Computed values

GLLB-SC predicts that NaLi3C2O6 (C2/m) (at 8 GPa) has a computed smallest valence-to-conduction band gap at the same k-point of 7.704 eV.
r²SCAN gives ZnHgSeTe (P3m1) (remark: without LO-TO splitting) a highest-frequency Γ mode without LO–TO splitting of 174 cm^-1.
HSE06 gives ScGaN2 (P4/mmm) (-0.8% [100] uniaxial strain) a computed smallest valence-to-conduction band gap at the same k-point of 1.393 eV.
PBEsol gives Mg3Zn5Te8 (Pmm2) (ordered Pmm2 structure with 54% unlike-atom pairs) a V/N of 29.9 Å^3/atom.
PBE+D3(BJ) gives InAl3O6 (Cm) (-0.5% biaxial strain parallel to (001)) a strain energy of 0.437 meV atom⁻¹ and a mean in-plane normal stress in the tension-positive convention of -1.339 GPa.
r²SCAN+rVV10 predicts that SnMoS2Se2 (P3m1) (+1.6% equibiaxial strain in (0001), other strain components zero) has a density of electronic states g(E) within roughly 0.2 eV on either side of the Fermi level of 0.155 states/eV per atom.
PET-OMAD-S (machine-learned potential) gives HgSiBi2 (P3m1) a V/N of 33.9 Å^3/atom.
PET-OMat-S (machine-learned potential) gives Ni3Cu3Sn2 (R3m) a c11 of 214.6 GPa, a c12 of 113.8 GPa, a c13 of 87.65 GPa, a c33 of 238.9 GPa and a c44 of 24.54 GPa.
SevenNet-l3i5 (machine-learned potential) predicts that CdZn3Te4 (P3m1) (+1.5% [0001] uniaxial strain) has a strain energy of 1.524 meV atom⁻¹ and an applied uniaxial stress (σ > 0 for tension) of 1.039 GPa.
PBE gives Hf5NbN6 (C2/m) (-0.75% biaxial strain parallel to (001)) a density of electronic states g(E) within roughly 0.4 eV on either side of the Fermi level of 0.301 states/eV per atom, a strain energy of 2.086 meV atom⁻¹ and a mean in-plane normal stress in the tension-positive convention of -3.781 GPa.
GFN1-xTB (tight binding) gives SnSi4C5 (R3m) (-1% biaxial strain in the (10-10) plane) (remark: doubtful) a conduction-band effective mass of 0.46 m_e.
GLLB-SC predicts that InGa3P4 (Cm) has a conduction-band effective mass of 0.16 m_e.
LDA gives MnP-type NiSi (-0.8% biaxial strain parallel to (010)) (remark: doubtful) a strain energy of 0.958 meV atom⁻¹.
PET-MAD-S 1.6 (machine-learned potential) predicts that ZnLa2P2Te (P-6m2) has a V/N of 33.8 Å^3/atom.
PBEsol predicts that alpha-Al has a K_0 of 83 GPa. As measured, Al (Fm-3m) has a bulk modulus of 75 GPa (293 K).
CHGNet 0.3.0 (machine-learned potential) predicts that NaGdGa6 (P4/mmm) (-4.5% biaxial strain parallel to (110)) has a V/N of 19.2 Å^3/atom.
PBE+D3(BJ) predicts that HfZrS2Se2 (Cm) (+1.5% [001] uniaxial strain) has a V/N of 23.2 Å^3/atom.
PBE predicts that CaCdAlSi2 (P3m1) has a density of electronic states g(E) within roughly 0.2 eV on either side of the Fermi level of 0.389 states/eV per atom.
LDA predicts that MgSiN2 (P3m1) has a K_0 of 162 GPa. In experiments on MgSiN2 (Pna21), the bulk modulus is 184 GPa (powder).
LDA gives TiNbN2 (Pmm2) a density of electronic states g(E) within roughly 0.2 eV on either side of the Fermi level of 0.616 states/eV per atom and a ⟨v_F⟩ of 2.798 10⁵ m/s.
PBEsol gives Ag2Cd (I4/mmm) (-1.5% biaxial strain parallel to (001)) an ε_⊥ (normal to the (001) plane) of 2.147 %.
HSE06 gives Ag2GeS3 (Cc) a computed smallest valence-to-conduction band gap at the same k-point of 1.288 eV. Measurements on Ag2GeS3 (Cmc21) find a smallest direct gap of 2.13 eV (powder, UV-vis diffuse reflectance).
PET-OMat-S (machine-learned potential) gives Pt3Zn3Sn2 (P-6m2) (remark: without LO-TO splitting) a highest-frequency Γ mode without LO–TO splitting of 197 cm^-1.
MACE-MPA-0 (machine-learned potential) gives CoZnO2 (Cm) a K_0 of 131 GPa.